Computed values

At the r2SCANh level, AlIn₂P₂As (space group P3m1) ((0001) plane strained biaxially by +1.6%, remaining dimensions unchanged) shows a calculated E_gap of 1.44 eV.
According to r2SCAN, Cu2FeGaSe4 (space group I-42m) (remark: doubtful: it includes the strain energy of another functional's geometry) has an enthalpy of formation of -0.44 eV per atom.
According to PBEsol, MoCr8 (space group I4/mmm) has a density of electronic states g(E) within roughly 0.2 eV on either side of the Fermi level of 0.686 states/eV per atom.
At the SCAN+rVV10 level, GeSiO₃ (space group P2/c) (remark: doubtful: the cell isn't fully relaxed) shows an orientationally averaged effective hole mass (harmonic average) of 3.744 mₑ.
According to HSE06, TaCoNiAl5 (space group Pmm2) (on the lattice of TaNbNiAl5) has an elastic-constant Debye temperature T_D of 402.8 K.
According to PBEsol, Ni₄Sr₂Si₃ (space group I4̄m2) (fixed Sr₂Pt₄Si₃ cell) has an electron spin polarization in an energy window around E_F of -9.31 % and a max. atomic spin moment m_s of 0.295 μ_B.
At the HSE06 level, rhombohedral BiAlO3 (space group R3c) shows a calculated lowest direct bandgap of 4.215 eV and an orientationally averaged effective hole mass (harmonic average) of 1.865 mₑ.
According to PBEsol, Sn₄CdZn₃As₆Sb₂ (space group P1) has a volume per atom of 27.3 Å3/atom.
According to LDA, Sn₂GeSeTe₂ (space group P3m1) has a calculated E_gap of 0.33 eV.
At the PBEsol level, Mn₃B₄ (space group Immm) shows a unit cell dimension a of 2.917 Å, a lattice parameter b of 2.935 Å, a lattice parameter c of 12.63 Å, a density ρ of 6.388 g/cm³ and a nearest-neighbor distance averaged over all atoms of 1.905 Å. As measured, it has a = 2.96, b = 3.032, c = 12.86 Å (diffraction, on the paper's own axes) and a density of 5.983 g/cm³ (X-ray).
At the r2SCAN level, Ga₂Ir₂Fe₂TiZr (space group P4̄m2) (ordered, space group P4̄m2, 67% unlike pairs) shows a volume per atom of 14.0 Å3/atom.
According to rVV10, C₂H₅N₃O₃ (space group Cc) (at a pressure of 3 GPa) has a calculated E_gap of 2.96 eV.
At the BEEF-vdW level, Pt3AuCd4 (space group P4/mmm) (on the lattice of Pt3AuZn4) shows a calculated E_gap of 0.00 eV.
According to HSE06, Ag2PbSiO4 (space group I-4) (at 12 GPa) has a calculated E_gap of 2.42 eV.
At the optB88-vdW level, CuSr₂P₂O₈ (space group C2/m) (remark: doubtful) shows an enthalpy of formation of -2.61 eV per atom.
At the r2SCAN level, PdSiTe (space group Pca2₁) (biaxial ε_∥ = +3%, (100) plane) shows a maximum first-shell Te–neighbour separation r_max of 2.940 Å and a strain perpendicular to the (100) plane of -1.706 %.
According to PBEsol, Pd₃Hf₅ (space group P4/mmm) has a volume per atom of 18.5 Å3/atom.
According to SG4, XeCl₂ (xenon dichloride) (space group I4/mmm) (remark: doubtful: it includes the strain energy of another functional's geometry) has an enthalpy of formation of 0.01 eV per atom.
At the rev-vdW-DF2 level, S (sulfur) (space group C2/c) (at a pressure of 2 GPa) shows a calculated lowest direct bandgap of 1.904 eV.
At the r2SCAN level, C₄H₆N₂O₂Ge (space group Pmmn) (remark: doubtful: it includes the strain energy of another functional's geometry) shows an enthalpy of formation of -0.37 eV per atom.
According to LDA, RhV (space group P4/mmm) (+1% axial strain in the [100] direction) has a volume per atom of 13.0 Å3/atom. In experiments on unstrained RhV (P4/mmm), the volume is 13.58 Å³/atom (diffraction).
According to r2SCAN, NbCrSrBaO₆ (space group F4̄3m) (non-spin-polarized) has a volume per atom of 12.4 Å3/atom.
According to HSE06@PBE, Tl₃SeO₄F (space group I4/mcm) has a calculated lowest direct bandgap of 4.087 eV.
At the r2SCAN level, NiAgPt₂Si₄ (space group Pm) shows a volume per atom of 14.8 Å3/atom.